DFT results

Calculations on hcp Cu with MACE-MPA-0 (machine-learned potential) yield an arithmetic mean of the Voigt and Reuss shear moduli of 46.20 GPa, a VRH Young's modulus of 124.0 GPa, an elastic stiffness constant C11 of 200.0 GPa, an elastic stiffness constant C12 of 117.8 GPa, an elastic stiffness constant C13 of 75.38 GPa and an elastic stiffness constant C33 of 235.4 GPa. When Cu (Fm-3m) is measured, the Young's modulus is 120 GPa (hard drawn). When Cu (fcc, Fm-3m) is measured, the shear modulus is 48 GPa.
With MACE-MPA-0 (machine-learned potential), we obtain for BaCaYTaO6 in F-43m a V/N of 15 Å³ per atom.
Calculations on cubic HfO2 in Fm-3m with DFT (r2SCAN) yield a calculated E_g of 4.4 eV. As measured, HfO2 (P21/c) has a band gap of 5.9 eV.
With DFT (PBE), we obtain for W3MoO12 in P4 (ε_biax = -2% in the (001) plane) (remark: doubtful) a lattice parameter c of 8.221 Å, a d_min(W–first shell) of 1.733 Å and a lattice strain perpendicular to the (001) planes of 1.219 %.
Calculations on PtRuGeSi in Pmn21 with DFT (PBEsol) yield a calculated E_g of 0.0 eV.
With HSE06@PBE, we obtain for a nanosheet of MoWTe4 (biaxially strained in plane by -1.5%) an E_vac − E_CBM of 3.2 eV.
With PBE+D3(BJ), we obtain for Hf2CS2 in I4/mmm an arithmetic mean of the Voigt and Reuss shear moduli of 40.30 GPa, a VRH Young's modulus of 99.55 GPa, an elastic stiffness constant C11 of 297.8 GPa, an elastic stiffness constant C12 of 92.23 GPa, an elastic stiffness constant C13 of 8.36 GPa and an elastic stiffness constant C33 of 34.20 GPa.
Calculations on Mg2CdZn2O5 in R3m with DFT (PBEsol) yield a hole conductivity effective mass (directional harmonic mean) of 0.692 m₀.
With DFT (PBE), we obtain for Ba3HfTi2O9 in Pmm2 (-1.2% biaxial strain in the (100) plane) (remark: doubtful) a hole conductivity effective mass (directional harmonic mean) of 1.303 m₀.
Calculations on InGaS2 in P-6m2 with RPBE+D3 (remark: doubtful: it includes the strain energy of another functional's geometry) yield a ΔH_f of -0.7 eV atom⁻¹.
Calculations on brizziite (NaSbO3) with HSE06@PBE yield a calculated E_g^dir of 4.698 eV. Experimentally, NaSbO3 (R-3) has a band gap of 3.6 eV (ilmenite).
Calculations on a nanosheet of ZrTiP2Cl2 (biaxially strained in plane by +0.5%) with DFT (r2SCAN) (remark: doubtful) yield an E_vac − E_CBM of 5.7 eV.
Calculations on TaNbCo6 in P4/mmm with PET-OMat-S (machine-learned potential) yield an elastic stiffness constant C44 of 156.4 GPa, a ν_H of 0.272, a longitudinal sound velocity v_l (polycrystalline) of 5.809 km s⁻¹, a v_t (polycrystal) of 3.250 km s⁻¹ and a Θ_D (elastic) of 469.7 K.
Calculations on GaAl4N5 in Imm2 with DFT (PBEsol) (remark: doubtful) yield an effective mass of electrons of 0.37 m₀.
With CHGNet 0.3.0 (machine-learned potential), we obtain for Sr2TiNbO6 in P4/mmm (-0.8% biaxial strain in the (100) plane) a V/N of 13 Å³ per atom.
Calculations on GaScN2 in P3m1 (lattice parameters set to GaAlN2 values) with hybrid DFT (HSE06) yield a calculated E_g^dir of 4.558 eV.
With SevenNet-0 (machine-learned potential), we obtain for rutile SnO2 in P42/mnm (+3% strain applied along the [001] axis) (remark: without LO-TO splitting) a highest phonon wavenumber at q = 0 (without LO–TO splitting) of 694 1/cm. Experiment gives unstrained SnO2 (rutile, P42/mnm) a highest zone-centre phonon of 776 cm⁻¹ (single crystal, B2g, Raman).
Calculations on Ba2LaTaO6 in R-3 (+3% biaxial strain in the (0001) plane) with DFT (PBE) yield a lattice strain perpendicular to the (0001) planes of -2.442 %.
Calculations on GaAlAsSb in P3m1 (lattice parameters set to GaAlPSb values) with DFT (PBE) yield a calculated E_g of 0.4 eV.
Calculations on Na2H2OSe in Pm with DFT-LDA yield a lattice parameter a of 3.671 Å, a b of 4.018 Å, a lattice parameter c of 5.997 Å, a mass per unit volume of 2.725 g/cc, a mean NN distance of 1.573 Å and a lattice parameter β (conventional cell) of 99.98 degrees.
Calculations on CdSc2SnO6 in P-6m2 (9 GPa) with DFT (PBE) yield a V/N of 13 Å³ per atom.
With PBE+U, we obtain for CrTaO4 in Pmn21 (antiferromagnetic order between adjacent (001) planes) (remark: doubtful: it includes the strain energy of another functional's geometry) an E − E(FM start) of 68.42 meV per Cr atom.
With PBE+D3(BJ), we obtain for TaMoP2Cl2 in P-6m2 an average DOS within approximately ±0.2 eV of the Fermi level of 0.658 states/eV per atom.
With GFN1-xTB (tight binding), we obtain for Si2GeN4 in P21/m a V/N of 12 Å³ per atom.